Cu5Al3 (#156) | HSE06 | theoretical electronic band gap 0.0 eV
ordered SnS0.5Se1.5 (#8), at the lattice parameters of Ge2SSe3 | r²SCAN+rVV10 | theoretical electronic band gap 1.6 eV
HgI2 (#12), at the lattice parameters of CdI2 | GW (G0W0@r²SCAN) | theoretical electronic band gap 2.0 eV [observed: unstrained HgI2 (tetragonal, P42/nmc): band gap 2.13 eV (300 K, direct)]
V5Se2S2 (C2/m), +3.6% biaxial strain in the (001) plane, other dimensions held | HSE06 | theoretical electronic band gap 0.0 eV
SrRuO3 (#186) | vdW-DF3-opt2 | theoretical electronic band gap 0.0 eV [observed: SrRuO3 (Pnma): band gap 0 eV (a metal, no gap)]
SnGeCSi5 (P222), -3% uniaxial strain along [001] | HSE06 | theoretical electronic band gap 0.0 eV
K2CaSnO4 (#10) | DD-RSH-CAM | theoretical electronic band gap 5.2 eV
VNi3Se4 (#111), +2% biaxial strain in (001), no Poisson relaxation | HSE06 | theoretical electronic band gap 0.0 eV
BaNiO3 (#186), +2.25% biaxial strain in (0001), no Poisson relaxation | HSE06 | theoretical electronic band gap 3.1 eV
ordered SnS1.5Se0.5 (#156), biaxially strained by +1% in the (0001) plane | rev-vdW-DF2 | theoretical electronic band gap 0.6 eV
ScHfTaO6 (#163) | DD-r²SCANH | theoretical electronic band gap 5.7 eV
KNbO3 (Amm2) | HSE06 | theoretical electronic band gap 3.3 eV
B-Ta2O5 (#15), under uniaxial strain of +2.25% in the [100] direction, other dimensions fixed | PBEsol | theoretical electronic band gap 3.0 eV [observed: unstrained Ta2O5 (phase not stated): band gap 4.0 eV]
ZrCrAs (#62) | r²SCAN+rVV10 | theoretical electronic band gap 0.0 eV
Cu2MgCl4 (#39), 2 GPa | r²SCAN0 | theoretical electronic band gap 4.0 eV
AuPd2CuSn2 (#156) | HSE12 | theoretical electronic band gap 0.0 eV
HfMoZr4N6 (Pm), -1.2% uniaxial strain along [001] | r2SCAN | theoretical electronic band gap 0.0 eV
SrPb2As2 (#164) | PBE0 | theoretical electronic band gap 1.1 eV
Rh2Pd3 (#166), 4 GPa | SG4 | theoretical electronic band gap 0.0 eV
Ag3Al5 (Pmmm), on the lattice of Ag3Sn5 | r²SCAN+SOC | theoretical electronic band gap 0.0 eV
Na2O (#227), biaxially strained by -2% in the (111) plane | HSE06 | theoretical electronic band gap 2.3 eV
C4H8N2O4 (#12), +2.4% [100]/[010] shear strain | LDA | theoretical electronic band gap 2.8 eV
PbCdSe2 (#156), 2 GPa | PBEsol | theoretical electronic band gap 0.7 eV
Pb3SnSeSTe2 (#6), Pm site ordering, fraction of unlike pairs = 40% | HSE06 | theoretical electronic band gap 0.9 eV
C10H5Cl2NO2 (#2) | PBE0 | theoretical electronic band gap 4.6 eV
Al6Si5 (R-3c), +2% uniaxial strain along [0001], other dimensions held | r2SCAN | theoretical electronic band gap 0.7 eV
IF5 (#36), biaxially strained by +1% in the (001) plane | MVS | theoretical electronic band gap 6.0 eV
AsS (#15), 3 GPa | DSH | theoretical electronic band gap 2.1 eV [observed: AsS (realgar, P21/c) at ambient pressure: band gap 2.5 eV]
SnReMoS6 (#156) | SOGGA | theoretical electronic band gap 0.0 eV
NaSbO3 (#63) | LDA | theoretical electronic band gap 1.1 eV [observed: NaSbO3 (ilmenite, R-3): band gap 3.6 eV]
Hf4Pt7Ge6 (#229), 2.5 GPa | HSE06 | theoretical electronic band gap 0.0 eV
SrPtO3 (#182), at the lattice parameters of CaPtO3 | M06-HF | theoretical electronic band gap 11.2 eV